Ba$_{4}$Se$_{3}$Te (I4/mmm), +1% [110] uniaxial strain; DFT-PBEsol; lowest optical phonon frequency at Γ (imaginary shown as negative): 46.21 1/cm; average electronic part of the relative permittivity: 5.694; polarization-averaged long-wavelength refractive index: 2.386
3R-S$_{2}$W; rev-vdW-DF2; lowest optical phonon frequency at Γ (imaginary shown as negative): 290.5 1/cm; mean phonon thermal conductivity κ$_{ph}$ at a temperature of 300 K: 120.3 W/(m K); κ$_{ph}$(300 K) perpendicular to the c axis: 178.8 W/(m K); directionally averaged lattice thermal conductivity at 300 K without isotope scattering: 165.8 W/(m K) [experiment: S2W (P63/mmc): thermal conductivity 53 W/(m K) (bilayer), thermal conductivity 124 W/(m K) (in the basal plane, 295 K)]